Task: estimate the SevenNet-0 (machine-learned potential) result for S substituting for F (site 2 of 3) in Li6F5Cl (P2/m) (1 in 10).
Answer: substitutional energy 5.0 eV

Q: What does PBE give for the (11-20) face of CGe₂K₂S (No. 156) (5.2 Å film)?
A: The surface energy γ is -0.1 J/m².

Task: estimate the PBEsol result for a neutral titanium vacancy (VTi) (site 1 of 2) in GeSi₃Ti₄ (No. 10) (32-atom cell).
Answer: average outward relaxation of the first-neighbor shell around the defect -0.053 Å and maximum host-atom displacement Δr_max 0.115 Å

Q: What does PBEsol give for AlSb (aluminum antimonide) (No. 156) (under +0.8% of biaxial strain in the (0001) plane)?
A: The unit-cell parameter a is 4.385 Å and the c-axis lattice parameter is 7.131 Å.

Q: What does optB86b-vdW give for C₅Hf₃NW₃ (No. 157) (remark: doubtful: it includes the strain energy of another functional's geometry)?
A: The energy of mixing ΔE_mix (reference states: HfWN₂ and HfWC₂, both in space group P-6m2) is -34.35 meV/atom.

Measurements on bulk AlN (zinc blende, F-43m) find a band gap of 5.34 eV (indirect).
Q: What does r2SCAN give for the (110) face of AlN (aluminum nitride) (No. 216) (6.2 Å film)?
A: The calculated band gap Eg is 3.0 eV.

Task: estimate the GFN1-xTB (tight binding) result for a 2D form of PtS₇SeZr₃.
Answer: calculated band gap Eg 0.6 eV

In experiments on HfC (phase not stated), the mean surface energy is 1.825 J/m² (1773 K, multiphase equilibrium).
Task: estimate the r2SCAN result for the (001) surface of rock-salt HfC (Fm-3m) (7.0 Å film) (remark: doubtful: it includes the strain energy of another functional's geometry).
Answer: surface energy γ 1.9 J/m²

Experimentally, C (P63/mmc) has a work function of 4.8 eV (film, 7 layers, Kelvin probe force microscopy in ultra-high vacuum).
Task: estimate the r2SCAN result for a 2D form of rhombohedral graphite (carbon) (4 layers) (remark: doubtful).
Answer: work function φ 4.3 eV

As measured, undoped LiTaO3 (R3c) has a band gap of 4.8 eV (powder, UV-vis diffuse reflectance).
Task: estimate the PBEsol result for a neutral oxygen vacancy (VO) in ferroelectric lithium tantalate (40-atom cell).
Answer: calculated largest gap near EF 2.948 eV and calculated highest occupied to lowest unoccupied eigenvalue gap 0.550 eV

Task: estimate the PBEsol result for a neutral Na vacancy in NaMnO2 (P-1) (24-atom cell).
Answer: average outward relaxation of the first-neighbor shell around the defect 0.165 Å and maximum host-atom displacement Δr_max 0.429 Å

Task: estimate the HSEsol result for a 2D form of MgAl₂H₈ (magnesium aluminum hydride) (No. 164) (3 layers).
Answer: calculated Eg^dir 5.983 eV

Task: estimate the PBEsol result for a neutral platinum-on-zirconium antisite (PtZr) in PtS₈Zr₃ (No. 166) (24-atom cell).
Answer: calculated largest gap near EF 0.486 eV and calculated highest occupied to lowest unoccupied eigenvalue gap 0.486 eV

Task: estimate the LDA result for a 2D form of BiGeSbTe₄ (remark: doubtful).
Answer: electron affinity χ 4.9 eV

Task: estimate the LDA result for Ba2Sn5Ge (Amm2).
Answer: DOS within ~0.4 eV of EF 0.443 states/eV per atom and energy of mixing ΔE_mix (reference states: BaSn₃ and BaGe₃, both in space group P63/mmc) 20.06 meV/atom

Task: estimate the LDA result for Co substituting for Si (site 3 of 11) in GeSi11 (P3m1) (1 in 33).
Answer: substitutional energy 1.6 eV

Q: What does TPSS give for delta-zirconium dihydride?
A: The DOS within ~0.4 eV of EF is 0.378 states/eV per atom.

Task: estimate the PBE result for NbMo3Co8 (P-4m2).
Answer: ρ_calc 9.617 g/cc, nearest-neighbor distance averaged over all atoms 2.463 Å, unit-cell parameter a 4.701 Å, c-axis lattice parameter 6.658 Å, average bond length from Nb to its 16 closest atoms 2.806 Å and average bond length from Mo to its 16 closest atoms 2.783 Å

Q: What does PBEsol+D3(BJ) give for antifluorite Mg2Ge (Fm-3m)?
A: The mean atomic volume is 21 A^3/atom.

Q: What does r2SCANh give for InGa2AlO6 (R3) (remark: doubtful: it includes the strain energy of another functional's geometry)?
A: The energy of mixing ΔE_mix (reference states: In₃AlO₆ and Ga₃AlO₆, both in space group R3) is 19.34 meV/atom.

Experiment gives InSe (layered, R3m) an electron affinity of 4.45 eV (few layers).
Q: What does LDA give for a sheet of InSe (R3m) (3 layers)?
A: The electron affinity χ is 5.1 eV.

Q: What does PBE give for a neutral niobium interstitial (Nbᵢ) in C₃NbSi₂ (No. 156) (24-atom cell)?
A: The DOS within ~0.4 eV of EF is 0.256 states/eV per atom.

Task: estimate the r2SCAN result for a neutral C vacancy in TiHfCN (R3m) (64-atom cell) (remark: doubtful).
Answer: DOS within ~0.4 eV of EF 0.254 states/eV per atom

Q: What does rigid-ion Morse (force field) give for Li₂ZnGeO₄ (lithium zinc germanate) (No. 12)?
A: The Hill-averaged shear modulus GH is 68.22 GPa and the VRH-averaged elastic modulus E is 177.0 GPa.

Q: What does PET-OMAD-S (machine-learned potential) give for the (001) face of rocksalt zirconium nitride (No. 225) (15.9 Å film)?
A: The surface energy γ is 1.4 J/m².

Task: estimate the LDA result for a neutral tungsten-on-molybdenum antisite (WMo) (site 1 of 2) in Mo₃S₈W (No. 44) (24-atom cell, from the pure elements) (remark: doubtful: it includes the strain energy of another functional's geometry).
Answer: E_form 0.2 eV

Task: estimate the SevenNet-l3i5 (machine-learned potential) result for Pb₂S₃Sn (No. 139).
Answer: ΔEf -0.5 eV/atom

Q: What does PBE give for InAlPSb (P3m1)?
A: The ΔEf is -0.1 eV/atom.

Q: What does r2SCAN+rVV10 give for the (001) face of GaPd₂ (No. 62) (3.9 Å film)?
A: The DOS within ~0.2 eV of EF is 0.540 states/eV per atom.

Q: What does PBE+D3(BJ) give for a sheet of LaI3 (R-3) (1 layer)?
A: The cleavage energy is 0.2 J/m².

Q: What does PBEsol give for a neutral aluminum vacancy (VAl) (site 1 of 2) in Al₂NbRu₄Ti (No. 123) (32-atom cell)?
A: The DOS within ~0.4 eV of EF is 0.735 states/eV per atom.

In the lab, CuLiO (I4/mmm) shows a = 8.514, c = 3.809 Å (diffraction).
Task: estimate the PBE result for CuLiO (No. 139).
Answer: unit-cell parameter a 8.512 Å and c-axis lattice parameter 3.872 Å